Computed values

compound & symmetry & case & method & remark & result & experiment \\
\hline
cubic V$_{3}$Sb$_{7}$ & Im-3m, no. 229 & - & revTPSS & doubtful: it includes the strain energy of another functional's geometry & ΔE$_{f}$ -0.08 eV/atom & - \\
tetragonal SrBr$_{2}$ & P4$_{2}$/mnm, no. 136 & in the CaBr$_{2}$ lattice & PBE & - & theoretical band-gap energy 4.84 eV & - \\
orthorhombic Ca$_{3}$Ga$_{8}$ & Immm, no. 71 & (001) biaxial strain, ε = -1% & PBE+D3 & - & DOS within ~0.4 eV of E$_{F}$ 0.347 states/eV per atom & - \\
rhombohedral InAlSb$_{2}$ & R3m, no. 160 & - & PET-OMat-S+D3(BJ) (machine-learned potential) & - & bulk modulus B$_{0}$ 45 GPa & - \\
orthorhombic ZnAl$_{2}$Se$_{4}$ & Fmm2, no. 42 & - & PET-OMAD-S (machine-learned potential) & - & mean atomic volume 23.4 Å^3/atom & ZnAl2Se4 (I-4): volume 23.58 Å³/atom (diffraction) \\
M'-YTaO$_{4}$ & - & (001) biaxial strain, ε = -0.8% & PET-MAD-S 1.6+D3(BJ) (machine-learned potential) & - & mean atomic volume 12.0 Å^3/atom & unstrained YTaO4 (P2/c): volume 12.25 Å³/atom (diffraction) \\
triclinic PtSSe & P1, no. 1 & - & PBE+D3(BJ) & - & mean atomic volume 18.7 Å^3/atom & - \\
monoclinic Ag$_{2}$PbSnS$_{4}$ & C2/m, no. 12 & - & revPBE & - & theoretical band-gap energy 0.00 eV & - \\
tetragonal Pb$_{2}$TiSnO$_{6}$ & P4/mmm, no. 123 & - & PET-OMAD-S (machine-learned potential) & - & mean atomic volume 12.8 Å^3/atom & - \\
cubic CoAl$_{3}$ & Pm-3m, no. 221 & under uniaxial strain of +1.5% in the [111] direction & CHGNet 0.3.0 (machine-learned potential) & - & energy relative to the unstrained structure 0.955 meV atom⁻¹; axial stress under uniaxial loading (tensile positive) 1.534 GPa & - \\
GeS$_{2}$-II & - & (110) biaxial strain, ε = -0.5% & PBE+D3(BJ) & - & theoretical band-gap energy 2.22 eV & unstrained GeS2 (amorphous): optical gap 3.07 eV (298 K, Tauc gap) \\
monoclinic GeSi$_{3}$ & Pm, no. 6 & - & PBEsol & - & a-axis length 6.715 Å; cell length b 3.883 Å; c 9.500 Å; density 3.155 g/cc; ⟨d$_{NN}$⟩ 2.358 Å; interaxial angle β in the conventional cell 90.02 deg & - \\
trigonal VSi$_{3}$C$_{4}$ & P3m1, no. 156 & - & MACE-MPA-0 (machine-learned potential) & without LO-TO splitting & highest Γ-point phonon frequency 808 cm⁻¹ & - \\
tetragonal CdZnS$_{2}$ & P-4m2, no. 115 & P = 1.5 GPa & PBEsol & - & mean atomic volume 21.4 Å^3/atom & - \\
orthorhombic Li$_{2}$H$_{2}$AsCl & Pmm2, no. 25 & - & vdW-DF & doubtful: it includes the strain energy of another functional's geometry & ΔE$_{f}$ -0.71 eV/atom & - \\
HfZr3S8 & P1 & - & PBE & - & a-axis length 6.173 Å; cell length b 6.387 Å; c 6.417 Å; density 4.720 g/cc; ⟨d$_{NN}$⟩ 2.544 Å; shortest Zr nearest-neighbour distance 2.496 Å & - \\
TaVO5 & Cmcm & on the lattice of TaNbO5 & r2SCAN & - & theoretical band-gap energy 0.33 eV & - \\
monoclinic SiGe & C2/c, no. 15 & P = 1 GPa & r2SCAN & - & mean atomic volume 21.1 Å^3/atom & - \\
SnPtSe4 & P2/m & - & vdW-DF2 & - & mean atomic volume 26.8 Å^3/atom & - \\
Pd4Al3Ga & R3 & - & PET-MAD-S 1.6 (machine-learned potential) & - & bulk modulus B$_{0}$ 140 GPa & - \\
trigonal Ga$_{6}$SbAs$_{5}$ & P3m1, no. 156 & (11-20) biaxial strain, ε = +1.5% & GFN1-xTB (tight binding) & - & mean atomic volume 25.4 Å^3/atom & - \\
monoclinic SnSiO$_{4}$ & P2, no. 3 & under uniaxial strain of -1% in the [010] direction & rigid-ion Morse (force field) & - & mean atomic volume 14.7 Å^3/atom & - \\
tetragonal Pb$_{2}$ZrTiO$_{6}$ & P4mm, no. 99 & biaxially strained by +2.4% in the (110) plane, cell otherwise fixed & PBEsol & doubtful & electron effective mass 0.83 m_e & - \\
orthorhombic Pb$_{3}$ZrSn$_{2}$O$_{9}$ & Pmm2, no. 25 & - & mBJ & - & theoretical band-gap energy 2.83 eV & - \\
CdGeNP & P3m1 & - & PBE & without LO-TO splitting & highest Γ-point phonon frequency 686 cm⁻¹ & - \\
trigonal Ga$_{2}$NP & P-3m1, no. 164 & - & LDA & - & DOS within ~0.2 eV of E$_{F}$ 0.334 states/eV per atom; mean magnitude of the group velocity on the Fermi surface 8.923 10⁵ m/s & - \\
pirquitasite (Ag$_{2}$ZnSnS$_{4}$) & I-4, no. 82 & - & PBE+rVV10L & doubtful: it includes the strain energy of another functional's geometry & energy relative to the Pmn21 phase -11.41 meV atom⁻¹ & - \\
TaS2 & - & sheet, +1.6% biaxial strain in its plane & PET-MAD-S 1.6 (machine-learned potential) & - & lowest ω$_{opt}$(Γ) (< 0 if imaginary) 211.8 cm⁻¹ & - \\
trigonal Sn$_{2}$Ge$_{5}$Si & P3m1, no. 156 & (0001) biaxial strain, ε = -0.8% & PBEsol & - & mean atomic volume 25.0 Å^3/atom & - \\
monoclinic Sc$_{3}$GaAl$_{2}$N$_{6}$ & Cm, no. 8 & - & MACE-MPA-0 (machine-learned potential) & - & bulk modulus B$_{0}$ 142 GPa & - \\
Cu3PS4 & Pmn21 & - & PBEsol & - & theoretical direct band gap 1.060 eV & - \\
tetragonal Cu$_{2}$CdPbS$_{4}$ & P4mm, no. 99 & - & LDA & - & DOS within ~0.2 eV of E$_{F}$ 0.460 states/eV per atom & - \\